Simulation summary

Task: estimate the r2SCAN+D3(BJ) result for the molybdenum tungsten sulfide MoW₃S₈ [Imm2, No. 44] (uniaxial [100] strain of -1%) (remark: doubtful).
Answer: electron effective mass 0.58 m_0

Task: estimate the optB86b-vdW result for the tantalum sulfide TaS₂ [Pa3̄, No. 205] (remark: doubtful: it includes the strain energy of another functional's geometry).
Answer: E_form -0.8 eV/atom
When TaS2 (P63/mmc) is measured, the formation enthalpy is -354 kJ/mol (powder, Kubaschewski's thermochemical tables).

Q: What does HSE give for Cd₂GeSiAs₄ [P1, No. 1] (in the unit cell of Hg₂GeSiAs₄)?
A: The computed band gap is 0.0 eV.

Task: estimate the MEAM (force field) result for CoNi2 [C2/m] (-3% uniaxial strain along [010]).
Answer: cell volume per atom 11 Å3/atom

Task: estimate the MACE-MPA-0 (machine-learned potential) result for Pd3Co3Pt2Ni2 [P4mm].
Answer: min. optical phonon freq. at Γ (imag. as negative) 51.86 cm-1

Q: What does r²SCAN give for the Ta-V-Rh compound TaV₅Rh₂ [P4̄m2, No. 115] ((001) biaxial strain, ε∥ = +2%, ε⊥ = 0)?
A: The mean nearest-neighbour (NN) spacing is 2.501 Å, the shortest Rh–neighbor distance in the first coordination shell is 2.701 Å and the longest center-to-vertex distance in the Rh coordination polyhedron is 2.762 Å.

Task: estimate the GGA-PBEsol result for the V-W compound VW [R3̄m, No. 166].
Answer: E_form 0.3 eV/atom

Task: estimate the r²SCAN result for CdZnO2 [I41/amd].
Answer: cell volume per atom 12 Å3/atom

Q: What does OFR2 give for the U-Co compound UCo₂ [Fd3̄m, No. 227]?
A: The net magnetic moment μ is 0.0 Bohr magnetons per atom.

Task: estimate the PBEsol+D3(BJ) result for the magnesium cadmium mercury telluride MgCdHgTe₃ [C222₁, No. 20].
Answer: hole effective mass (harmonic mean over directions) 0.187 m_0

Task: estimate the MACE-MPA-0 (machine-learned potential) result for LaLuMn2Al6 [Fm-3m] (remark: without LO-TO splitting).
Answer: highest-frequency Γ mode without LO–TO splitting 449 cm-1

Q: What does GGA-PBEsol give for NiPtGe4 [P21212]?
A: The electronic DOS in a window of about ±0.4 eV centered on the Fermi energy is 0.374 states/eV per atom, the G_Hill is 53.74 GPa, the VRH-averaged elastic modulus E is 141.2 GPa, the isotropic Poisson ratio (VRH) is 0.314, the longitudinal sound speed in the polycrystalline material is 4.635 km/s and the isotropic aggregate VS is 2.415 km/s.

Q: What does WC give for the manganese carbide Mn₂C [Pnnm, No. 58]?
A: The cell volume per atom is 9 Å3/atom.

Q: What does MACE-MPA-0+D3(BJ) (machine-learned potential) give for Pd₄Te₃SeCl₈ [Cm, No. 8]?
A: The min. optical phonon freq. at Γ (imag. as negative) is -68.83 cm-1.

Task: estimate the HSE06+D3 result for the gallium sulfide GaS [R3̄m, No. 166] (uniaxial [112̄0] strain of +2.4%).
Answer: cell parameter along the c axis 23.43 Å, crystal density 3.817 g/cc, mean nearest-neighbour (NN) spacing 2.323 Å, shortest S–neighbor distance in the first coordination shell 2.323 Å, longest center-to-vertex distance in the S coordination polyhedron 2.345 Å and average transverse strain -1.078 %
In the lab, unstrained GaS (3-layer polytype, R-3m) shows a = 3.605, c = 23.45 Å (powder X-ray diffraction). In the lab, unstrained GaS (hexagonal (lamellar), P63/mmc) shows a density of 3.86 g/cm³.

Q: What does MS-PBEl give for Ge2SnC2 [Imm2]?
A: The computed band gap is 0.0 eV.

Task: estimate the HSE result for Sc2Ag2Cu2MgIn [P-4m2].
Answer: computed band gap 0.0 eV

Q: What does MACE-MPA-0 (machine-learned potential) give for Ti4Ru3Al [Pmmm]?
A: The G_Hill is 73.27 GPa, the VRH-averaged elastic modulus E is 195.6 GPa, the isotropic Poisson ratio (VRH) is 0.335, the longitudinal sound speed in the polycrystalline material is 6.342 km/s, the isotropic aggregate VS is 3.162 km/s and the Debye temperature ΘD from the average sound velocity is 430.4 K.

Q: What does r²SCAN give for the Hf-Zr-Ni compound Hf₄ZrNi₅ [P4/mmm, No. 123] (remark: doubtful)?
A: The electronic DOS in a window of about ±0.2 eV centered on the Fermi energy is 0.846 states/eV per atom.

Q: What does r2SCAN+D3(BJ) give for Kr [Fm3̄m, No. 225] (at 4 GPa)?
A: The median optical transition energy is 13.38 eV.

Q: What does GW (G0W0@PBEsol) give for Sr2OTe [P4/nmm] (at 8 GPa)?
A: The computed minimum direct band gap is 2.755 eV and the median optical transition energy is 7.185 eV.

Task: estimate the GGA-PBEsol result for La2Pt3ZnSn4 [P-4m2] (-1.5% biaxial strain in the (001) plane).
Answer: cell volume per atom 22 Å3/atom

Q: What does HSE give for the Sr-Hg-Ga compound Sr₄Hg₃Ga [Pmm2, No. 25] (remark: without LO-TO splitting)?
A: The highest-frequency Γ mode without LO–TO splitting is 132 cm-1.

Task: estimate the SevenNet-0+D3(BJ) (machine-learned potential) result for Zn₂Ba₂PSbO [Cm, No. 8] (remark: doubtful: it relaxed to a cell whose proportions differ from the given one's by over 8%; without LO-TO splitting).
Answer: highest-frequency Γ mode without LO–TO splitting 370 cm-1